PET-OMat-S (machine-learned potential) predicts that full-Heusler VCo2Si has a minimum optical phonon frequency ω_min at the Γ point (imaginary modes negative) of 193.0 cm^-1. PBE predicts that orthorhombic PbCd2MgO4 (Amm2, orthorhombic) has a ρ of 6.213 g/cm^3, a mean distance to the closest neighbouring atom of 2.141 Å, a lattice parameter along the a axis of 3.592 Å, a unit cell dimension b of 8.799 Å, a length of lattice vector c of 8.800 Å and an average distance from the Pb site to its 4 nearest neighbors of 2.368 Å. PBEsol predicts that rhombohedral HgPbTe2 (R-3m, rhombohedral) has an average volume per atom of 30 Å³ per atom. r²SCAN gives monoclinic CaCdMg2O4 (Cm, monoclinic) an average volume per atom of 14 Å³ per atom. LAK predicts that rhombohedral WSnLi2O6 (R3, rhombohedral) has an electron effective mass of 0.91 mₑ. EAM (force field) predicts that tetragonal Ni3Co2Fe2 (I4mm, tetragonal) has a c44 of 107.8 GPa. GW (G0W0 from PBE) predicts that tetragonal hafnium silicate (HfSiO4) (P-4m2, tetragonal) has a calculated min. direct gap of 3.901 eV. PBE0@PBE gives monoclinic Ge2CO6 (C2, monoclinic) (on the lattice of Si2CO6) a calculated bandgap energy of 6.3 eV. r²SCAN gives MgCr2Si2O8 (P-3c1) a max. atomic spin moment ms of 2.810 μ_B. PBE gives 4H-silicon carbide (P63mc, hexagonal) (-0.8% biaxial strain in the (0001) plane) a hole effective mass (harmonic mean over directions) of 0.711 mₑ, an E(ε) − E(0) of 2.892 meV/atom and an avg. in-plane stress (+ = tension) of -4.802 GPa. In experiments on unstrained SiC (4H, P63mc), the hole mass is 1 m_e (300 K). PBE+D3 gives orthorhombic GaIn2P3 (Imm2, orthorhombic) (-0.75% uniaxial strain along [100]) an electron effective mass of 0.06 mₑ. PW91 gives a 2D sheet of phosphorus (P) (+1.6% uniaxial strain along a shortest lattice vector) a calculated bandgap energy of 0.7 eV. vdW-DF-C09 predicts that hexagonal calcium telluride (CaTe) (P63/mmc, hexagonal) has an average volume per atom of 31 Å³ per atom. Experiment gives CaTe (Fm-3m) a volume of 31.93 Å³/atom (diffraction). PBE+D3(BJ) predicts that 4H-tin disulfide (+0.8% biaxial strain in the (0001) plane) has a strain perpendicular to the (0001) plane of -0.657 %. PBEsol gives K2CoNiF6 (P4/mmm) (+1% biaxial strain in the (001) plane, other dimensions held) (remark: doubtful: the run may have ended in a false, metastable or unconverged electronic or spin state) a density of states within about 0.2 eV of the Fermi energy of 0.778 states/eV per atom, a spin polarisation in the vicinity of the Fermi level of -67.96 %, a max. atomic spin moment ms of 2.609 μ_B, an E(ε) − E(0) of 0.106 meV/atom and an avg. in-plane stress (+ = tension) of 1.909 GPa. LDA predicts that trigonal PtSnS3Se (P3m1, trigonal) (-2.4% biaxial strain in the (0001) plane, other dimensions held) has a calculated bandgap energy of 0.4 eV. PBE+D3(BJ) predicts that hexagonal ordered Mo0.5W0.5Se2 (P-6m2, hexagonal) has an average volume per atom of 20 Å³ per atom. PBEsol predicts that BaSrTi2O6 (P4/mmm) (+3.6% biaxial strain in the (110) plane) has an electron effective mass of 0.59 mₑ. PBE gives tetragonal IrLaGe3 (I4mm, tetragonal) (on the lattice of LaIrSi3) a density of states within about 0.2 eV of the Fermi energy of 0.286 states/eV per atom, a Drude ħω_p (rms average over x, y and z) of 4.035 eV, a ħω_p,ab of 3.900 eV, an ωp ∥ c of 4.292 eV, a ρ × λ (directional average) of 19.33 10⁻¹⁶ Ω m² and an in-plane ρ0 × λ (⊥ c) of 21.28 10⁻¹⁶ Ω m². HSE06@PBE gives tetragonal strontium tungstate (SrWO4) (I41/amd, tetragonal) a calculated bandgap energy of 6.3 eV. SevenNet-0 (machine-learned potential) predicts that tetragonal Hf2PbBaO6 (P4/mmm, tetragonal) has a Hill-averaged shear modulus GH of 87.03 GPa, a Young's modulus (Voigt–Reuss–Hill average) of 222.1 GPa, a c11 of 306.0 GPa, a c12 of 97.03 GPa, a c13 of 92.37 GPa and a c33 of 309.4 GPa. SevenNet-0 (machine-learned potential) gives Si3C (P-4m2) (+2.4% biaxial strain in the (001) plane) (remark: doubtful: it relaxed to a cell whose proportions differ from the given one's by over 8%) an E(ε) − E(0) of 6.665 meV/atom and an avg. in-plane stress (+ = tension) of 3.127 GPa. PET-MAD-S 1.6+D3(BJ) (machine-learned potential) predicts that wurtzite indium antimonide (P63mc, hexagonal) has a bulk modulus B of 45 GPa. Measurements on InSb (zincblende, F-43m) find a bulk modulus of 46.5 GPa (ultrasonic). SevenNet-0 (machine-learned potential) predicts that orthorhombic ScMgB4 (Pmmm, orthorhombic) has a Hill-averaged shear modulus GH of 80.63 GPa and a Young's modulus (Voigt–Reuss–Hill average) of 202.1 GPa. PBE predicts that cubic SnZrBa2O6 (Fm-3m, cubic) (+1.5% uniaxial strain along [111]) (remark: doubtful) has a hole effective mass (harmonic mean over directions) of 1.245 mₑ. HSE06@PBE gives trigonal ordered Ge0.25Si0.75C (P3m1, trigonal) (at 10 GPa) a calculated min. direct gap of 3.687 eV. r²SCAN gives tetragonal SnHfPb2O6 (P4/mmm, tetragonal) (remark: doubtful: it includes the strain energy of another functional's geometry) a formation energy of -2.2 eV/atom. PET-OMAD-S (machine-learned potential) predicts that CuPt-ordered Ga0.5Al0.5As (+2.4% uniaxial strain along [0001]) has an E(ε) − E(0) of 4.763 meV/atom and a uniaxial tensile stress (negative in compression) of 2.764 GPa. PBEsol gives CuAu-ordered In0.5Ga0.5Sb (P-4m2, tetragonal) (+0.8% uniaxial strain along [100]) (remark: without LO-TO splitting) a highest Γ-point phonon frequency of 201 cm^-1. PBE+D3(BJ) predicts that hexagonal ordered In0.5Ga0.5Se (P63mc, hexagonal) has an electron effective mass of 0.08 mₑ. MACE-MPA-0 (machine-learned potential) gives tetragonal ZrWGe2 (P4/mmm, tetragonal) (at 5 GPa) an average volume per atom of 17 Å³ per atom. PBE gives rhombohedral VLi8O6 (R-3, rhombohedral) (-2% biaxial strain in the (0001) plane) a magnetic moment of 0.1 Bohr magnetons per atom.